DFT results

| formula | symmetry | case | measured | method | remark | result |
|---|---|---|---|---|---|---|
| Hg2S4Si | I-4 | Ga replacing Hg (Ga_{Hg}) (site 2 of 2), site fraction 1/10 | - | PET-OMAD-S (machine-learned potential) | - | substitution energy -1.04 eV |
| AsS2Sb2 | C2/m | - | - | rev-vdW-DF2 | - | near-Fermi-level density of states (DOS, window half-width ≈ 0.4 eV) 0.047 states/eV per atom |
| HfAu4Ga | Cmmm | (100) surface, 4.9 Å film | - | r2SCAN+SOC | - | near-Fermi-level density of states (DOS, window half-width ≈ 0.2 eV) 0.613 states/eV per atom |
| VCrRuGa | F-43m | - | - | OFR2 | doubtful | net magnetic moment μ 0.48 μB/atom |
| (110) Nb4PtTa5 surface | P4/mmm | film 9.3 angstroms in thickness | - | vdW-DF-cx | - | near-Fermi-level density of states (DOS, window half-width ≈ 0.2 eV) 1.069 states/eV per atom |
| (100) antiperovskite GeOSr3 surface | Pnma | film 14.2 angstroms in thickness | - | PET-OMAD-S (machine-learned potential) | - | specific surface energy 0.50 J/m2 |
| Al4As3InSb2 | Imm2 | - | - | r2SCAN | - | calculated minimum direct band gap 1.274 eV |
| HfPdPtSc | F-43m | neutral Pt on the Hf site (Pt_{Hf}), supercell of 32 atoms | - | optB86b-vdW | - | near-Fermi-level density of states (DOS, window half-width ≈ 0.4 eV) 0.653 states/eV per atom |
| La3ScSe8Sr3 | R-3m | - | - | r2SCAN+SOC | - | near-Fermi-level density of states (DOS, window half-width ≈ 0.4 eV) 0.387 states/eV per atom |
| Ti4NbC3N2 | R-3m | V substituting for Ti (site 1 of 2), 1 in 16 | - | PBEsol | - | near-Fermi-level density of states (DOS, window half-width ≈ 0.4 eV) 0.327 states/eV per atom |
| AgInTe2 | I-42d | - | volume = 33.02 Å³/atom (diffraction) | PBEsol | - | mean atomic volume 33.0 A^3/atom |
| MoSi4Ta7 | Immm | close dopant pair | - | LDA | doubtful: it includes the strain energy of another functional's geometry | pairwise interaction energy ΔE_int (positive = repulsive) 0.120 eV |
| In2GaAlSe6 | C2/c | (010) surface, 8.2 Å film | - | HSE06 | - | ionization potential (IP) 6.25 eV |
| GaMg | P-1 | - | - | PBEsol | - | near-Fermi-level density of states (DOS, window half-width ≈ 0.4 eV) 0.321 states/eV per atom |
| AlGa4Rh | I4/mcm | Sn replacing Al (Sn_{Al}), site fraction 1/4 | - | r2SCAN | - | change in average atomic volume 2.701 % |
| BaBi2O6 | P-31m | - | - | PBEsol | - | electron band mass 0.44 m0 |
| Zr5In3 | P63/mcm | neutral O interstitial, 32-atom cell, In-rich | - | TPSS | doubtful: it includes the strain energy of another functional's geometry | defect formation energy -5.81 eV |
| (10-10) As2Ba3BiNa3 surface | P-62m | film 14.2 angstroms in thickness | - | HISS+SOC | - | calculated minimum direct band gap 0.629 eV |
| Cu2HfIn2Ni2Ti | P-4m2 | Tl replacing In (Tl_{In}) (site 1 of 2), site fraction 1/8 | - | HISS | - | near-Fermi-level density of states (DOS, window half-width ≈ 0.4 eV) 0.301 states/eV per atom |
| (001) Ag6Au5Cu surface | Immm | film 6.0 angstroms in thickness | - | r2SCAN | doubtful | near-Fermi-level density of states (DOS, window half-width ≈ 0.2 eV) 0.335 states/eV per atom |
| Zn4SeTe3 | Pmm2 | - | - | r2SCAN | - | unit-cell edge length a 4.249 Å; lattice parameter b 8.501 Å; c-axis lattice parameter 5.988 Å |
| (100) Hf2NbO8Ti surface | Cmmm | film 10.1 angstroms in thickness | - | PBEsol | - | net magnetic moment μ 0.07 μB/atom |
| AlCa2Ge4Pt3 | P-4m2 | - | - | HSE06 | - | near-Fermi-level density of states (DOS, window half-width ≈ 0.4 eV) 0.332 states/eV per atom |
| Bi2LaLi2Na | C2/m | K replacing Na (K_{Na}), site fraction 1/4 | - | HSE06 | - | calculated max. energy gap near EF 0.503 eV; calculated energy gap between occupied and unoccupied states 0.503 eV |
| Nb6PtAl | Pm-3 | Ge substituting for Al, 1 in 4 | - | PBEsol | - | near-Fermi-level density of states (DOS, window half-width ≈ 0.4 eV) 1.153 states/eV per atom |
| BK2NaP2 | C2/m | - | a = 12.561, b = 5.003, c = 12.092 Å (diffraction, on the paper's own axes) | r2SCAN | - | unit-cell edge length a 12.54 Å; lattice parameter b 4.982 Å; c-axis lattice parameter 12.09 Å |
| Cr3Ga2Mn | P4mm | Ge replacing Ga (Ge_{Ga}) (next to 6 Cr, 4 Ga and 4 Mn), site fraction 1/8 | - | HSE06 | doubtful: it includes the strain energy of another functional's geometry | substitution energy 0.27 eV |
| (11-20) CoNiRu2 surface | P-6m2 | film 7.8 angstroms in thickness | - | PBEsol | - | electron work function 4.57 eV |
| BaGaGeH | P3m1 | neutral missing H atom (v_{H}), supercell of 36 atoms | - | LDA | - | calculated energy gap between occupied and unoccupied states 0.000 eV |
| Al3Cu3NbNi3Ti2 | Imm2 | - | - | vdW-DF-cx | - | calculated Eg 0.00 eV |
| (110) Ag2V3 surface | I4/mmm | film 4.2 angstroms in thickness | - | BEEF-vdW | - | near-Fermi-level density of states (DOS, window half-width ≈ 0.2 eV) 1.091 states/eV per atom |
| (10-10) In2MgRh3 surface | P-3m1 | film 3.9 angstroms in thickness | - | HSE03 | - | calculated Eg 0.00 eV |